RbF2 (space group I4/mmm, No. 139), +2% uniaxial strain along [100] / HSE06 hybrid DFT (remark: without LO-TO splitting) / highest optical phonon frequency at Γ 430 cm^-1
L12-ordered PtFe3 / TM / average DOS within approximately ±0.2 eV of the Fermi level 1.072 states/eV per atom / average Fermi velocity 3.133 10⁵ m/s / spin polarization ratio near the Fermi energy -62.81 % / maximum local spin moment 2.737 μB [experimental value: ordered moment 2.7 μB (for Fe)]
AlIn3N3P (space group Cm, No. 8) / PET-OMat-S (machine-learned potential) (remark: without LO-TO splitting) / highest optical phonon frequency at Γ 616 cm^-1
Zn2Li2Ca3P4 (space group P-3m1, No. 164) / r2SCAN meta-GGA / average volume per atom 19 Å³/atom
RuLiF6 (space group P312, No. 149) / SevenNet-l3i5+D3(BJ) (machine-learned potential) (remark: without LO-TO splitting) / highest optical phonon frequency at Γ 620 cm^-1
AuCuY2 (space group Fm-3m, No. 225) / DFT-LDA / average volume per atom 21 Å³/atom
AlBP2 (space group P-4m2, No. 115), at 4 GPa / WC / calculated energy gap 0.5 eV
Au4CaBaSi4 (space group Cmmm, No. 65) / SevenNet-0 (machine-learned potential) / GH 17.44 GPa / aggregate Young's modulus Y (VRH) 48.88 GPa / ω_max(Γ) of the simulation cell 376.1 cm^-1 / E_mix (ref. CaAu2Si2 and BaAu2Si2, both I4/mmm) 9.776 meV/atom / Poisson's ratio (Voigt–Reuss–Hill average) 0.402 / vL (polycrystal) 3.500 km s⁻¹
SnAg4Mg (space group F-43m, No. 216) / r2SCAN meta-GGA (remark: without LO-TO splitting) / highest optical phonon frequency at Γ 250 cm^-1
Pb3HgS4 (space group P4/mmm) / HSE06 hybrid DFT / incompressibility 55 GPa
Cu5Cr (space group Cmmm, No. 65) / HSE06 hybrid DFT (remark: not the ground state) / magnetization M 0.7 μB per atom
TaCoAl5 (space group P4/mmm) / optB88-vdW / average DOS within approximately ±0.2 eV of the Fermi level 0.495 states/eV per atom
Cu2AgPS4 (space group Pmn2_1, No. 31), +0.8% uniaxial strain along [010] / BEEF-vdW / calculated Eg (direct) 1.271 eV
ZnSiN2 (space group R-3m) / DFT (PBEsol) / cell parameter a 2.821 Å / c lattice constant 14.90 Å / density 5.893 g/cm³ / average nearest-neighbour interatomic distance 1.986 Å / shortest Si–X distance (X in the first shell) 1.916 Å / maximum distance from Si to its first-shell neighbors 1.916 Å
NiPt2Fe (space group P4/mmm, No. 123), -1.5% uniaxial strain along [001] / EAM (force field) (remark: without LO-TO splitting) / highest optical phonon frequency at Γ 242 cm^-1
FeNaI4 (space group I-4, No. 82) / DFT (PBEsol) (remark: not the ground state) / calculated energy gap 0.4 eV